At the hybrid DFT (HSE06) level, Ga$_2$Ge$_2$S$_5$ in Pna2$_1$, orthorhombic shows a calculated minimum direct band gap of 2.89 eV and a calculated E$_g$^SOC of 2.74 eV.

At the DFT (r2SCAN) level, MnCu$_4$Sn in F$\bar{4}$3m, cubic shows a site magnetic moment (max.) of 4.25 μB, a magnetisation μ$_{0M}$ of 0.00 T, a Fermi-level spin polarization magnitude of 0.00 % and an energy gain of the FM state over the most stable alternative spin configuration of -53 meV per magnetic atom. As measured, it has an ordered moment of 4.7 μB (for Mn, at 22 K, by neutron diffraction).

At the DFT (r2SCAN) level, Ir$_3$Sb$_2$Te$_9$ in Cmcm, orthorhombic shows a mass per unit volume of 7.71 g/cm^3, an E$_{coh}$ of 3.54 eV/atom and a DOS at E$_F$ of 0.349 per eV per atom.

According to DFT (r2SCAN), CuW3Mo3O18 in P3 has a magnetic moment of 0.00 μB/atom.

According to DFT (r2SCAN), NiAl$_7$ in Fm$\bar{3}$m, cubic has a mass per unit volume of 3.46 g/cm^3, an energy relative to competing phases of 111 meV per atom, an E$_{coh}$ of 3.82 eV/atom and a DOS at E$_F$ of 0.41 per eV per atom.

At the DFT (r2SCAN) level, ScRe$_4$Ge$_2$ in P4$_2$/mnm, tetragonal shows a V/N of 16.0 Å^3/atom.

According to GW (G0W0@r²SCAN), Tl$_4$MoO$_5$ in I$\bar{4}$, tetragonal (start: r²SCAN) has a calculated bandgap energy of 3.26 eV.

At the DFT (r2SCAN) level, Ni$_7$Pt$_4$Te in Immm, orthorhombic (remark: the magnetic order is undecided) shows a magnetic moment of 0.57 μB/atom.

At the r²SCAN+U level, Cr$_5$O$_{12}$ in Pbcn, orthorhombic shows a mass per unit volume of 3.71 g/cm^3 and an energy relative to competing phases of 15 meV per atom.

At the r²SCAN+U level, WAs$_2$O$_7$ in C2, monoclinic shows a V/N of 14.7 Å^3/atom.

According to the study of doping limits (r²SCAN+rVV10, against HSE06's band edges), KSbO$_2$ in C2/c, monoclinic has a p-type dopability limit above the valence band edge of 0.25 eV.

According to DD-RSH-CAM, Li$_6$Ca$_3$MgP$_2$N$_8$ in P1, triclinic has an offset of the lowest direct gap above the band gap calculated with DD-RSH-CAM of 0.00 eV.

According to DFT (r2SCAN), Sc$_2$NS in P6$_3$/mmc, hexagonal has a magnetic moment of 0.00 μB/atom.

At the DFT (r2SCAN) level, the (310) surface of Ca5Au2Pb4 in Pbam (remark: perhaps lowered by a distortion) shows a surface energy γ of 0.70 J/m².

According to G0W0@r²SCAN, GeSiS$_3$ in P1, triclinic has a calculated G₀W₀ gap of 2.96 eV.

At the r²SCAN+D4 level, Bi4Se in R-3m shows a V/N of 34.0 Å^3/atom.